DFT results

HSE06 run on YPd₂As₂ (#164), on the lattice of YCu2As2 finished: D(E) averaged from about 0.2 eV below to about 0.2 eV above EF = 0.469 states/eV per atom
HSE06 run on Y₂HfInN (#123) finished: D(E) averaged from about 0.2 eV below to about 0.2 eV above EF = 0.597 states/eV per atom
vdW-DF3-opt2 run on SrLaAg₂As₂ (#164) finished: D(E) averaged from about 0.2 eV below to about 0.2 eV above EF = 0.390 states/eV per atom
PBEsol run on L12 FePd₃ (#221), at 7.5 GPa finished: D(E) averaged from about 0.2 eV below to about 0.2 eV above EF = 0.930 states/eV per atom, average band velocity magnitude at EF = 2.977 10⁵ m/s, spin polarization around the Fermi energy = -49.09 %, largest local magnetic moment (spin contribution) = 3.290 Bohr magnetons [experiment: FePd3 (Cu3Au (L1_2) type, ordered, Pm-3m) at ambient pressure: ordered moment 3 μB (for Fe, extrapolated to 0 K, neutron diffraction and magnetization)]
r2SCAN+SOC run on NbMo₂Se₂Te₄ (#156), at 3 GPa finished: D(E) averaged from about 0.2 eV below to about 0.2 eV above EF = 0.442 states/eV per atom
WC run on Nb₃Zn (#221), on the lattice of Zr3Zn finished: D(E) averaged from about 0.2 eV below to about 0.2 eV above EF = 1.515 states/eV per atom, average band velocity magnitude at EF = 2.908 10⁵ m/s
HSE06 run on AuSbSn (#129) finished: D(E) averaged from about 0.2 eV below to about 0.2 eV above EF = 0.430 states/eV per atom
BEEF-vdW run on Rh₂AuZn₃ (#65) finished: D(E) averaged from about 0.2 eV below to about 0.2 eV above EF = 0.213 states/eV per atom
r2SCAN-L run on L12 Pt₃Cd (remark: doubtful) finished: D(E) averaged from about 0.2 eV below to about 0.2 eV above EF = 0.981 states/eV per atom, average band velocity magnitude at EF = 3.977 10⁵ m/s
HSE06 run on rutile-type ruthenium oxide, +0.5% uniaxial strain along [100] finished: D(E) averaged from about 0.2 eV below to about 0.2 eV above EF = 0.183 states/eV per atom, energy difference ΔE with respect to the unstrained lattice = 0.110 meV per atom, uniaxial normal stress (compression negative) = 0.700 GPa
AM05 run on Ta₂V₄CN₂ (#5) finished: D(E) averaged from about 0.2 eV below to about 0.2 eV above EF = 0.473 states/eV per atom
revTPSS run on InBPAs (Pmm2) finished: D(E) averaged from about 0.2 eV below to about 0.2 eV above EF = 0.202 states/eV per atom
HISS run on IrRuSi₂ (#31) finished: D(E) averaged from about 0.2 eV below to about 0.2 eV above EF = 0.141 states/eV per atom
HISS run on Y₄Ir₃Pd (#123) finished: D(E) averaged from about 0.2 eV below to about 0.2 eV above EF = 0.309 states/eV per atom
r2SCAN run on CaMn₂P₂ (#11) finished: D(E) averaged from about 0.2 eV below to about 0.2 eV above EF = 0.461 states/eV per atom, spin polarization around the Fermi energy = -13.40 %, largest local magnetic moment (spin contribution) = 3.876 Bohr magnetons [experiment: CaMn2P2 (P-3m1): ordered moment 4.2 μB (for Mn, give or take 0.5, at a low temperature, by neutron diffraction, on a single crystal)]
PBEsol run on Nb₂RuCu (#225) finished: D(E) averaged from about 0.2 eV below to about 0.2 eV above EF = 1.256 states/eV per atom, average band velocity magnitude at EF = 2.553 10⁵ m/s, isotropically averaged Drude plasma energy = 4.943 eV, orientationally averaged ρλ figure of merit = 7.091 10⁻¹⁶ Ω m²